Calculated properties

| Formula | Symmetry | Functional | Result | experiment |
|---|---|---|---|---|
| BN | F-43m | r2SCAN | Voigt–Reuss–Hill shear modulus 402.2 GPa; Hill Young's modulus E_H 898.9 GPa; C11 820.4 GPa; C12 177.2 GPa; C44 467.1 GPa; Poisson's ratio ν_H in the Hill approximation 0.117 | shear modulus = 410 GPa (zincblende, ceramic, resonance ultrasound spectroscopy with micromechanics correction), Young's modulus = 850 GPa (cubic, polycrystal, bulk, 100 nm indent depth, nanoindentation), C11 = 820 GPa (cubic (c-BN)), C12 = 190 GPa (cubic, 298 K), C44 = 480 GPa, Poisson's ratio = 0.15 (cubic) |
| LiCd3 | Pm-3m | MACE-MPA-0 (machine-learned potential) | Voigt–Reuss–Hill shear modulus 15.32 GPa; Hill Young's modulus E_H 40.29 GPa; mixing enthalpy (reference states: Li and Cd, both in space group Fm-3m) -178.1 meV per atom; Poisson's ratio ν_H in the Hill approximation 0.315; isotropic aggregate V_P 2.864 km/s; shear sound speed (polycrystalline) 1.488 km/s | - |
| Na2LiCu3Cl6 | P31m | PBE | Voigt–Reuss–Hill shear modulus 6.10 GPa; Hill Young's modulus E_H 17.11 GPa; largest normal-mode wavenumber at the simulation cell's Brillouin-zone center 374.4 1/cm; E_mix (ref. LiCuCl2 and NaCuCl2, both P3m1) -4.056 meV per atom | - |
| willemite-II Si3N4 | I-43d | PET-OMat-S+D3(BJ) (machine-learned potential) | Voigt–Reuss–Hill shear modulus 162.5 GPa; Hill Young's modulus E_H 403.5 GPa; C11 398.8 GPa; C12 190.7 GPa; C44 219.1 GPa; Poisson's ratio ν_H in the Hill approximation 0.241 | Si3N4 (P63/m): Poisson's ratio = 0.27 (ceramic, 298 K, hot-pressed with Y2O3 sintering aid); Si3N4 (phase not stated): shear modulus = 120 GPa (cutting-tool ceramic), Young's modulus = 290 GPa (ceramic, 293 K, 97% dense) |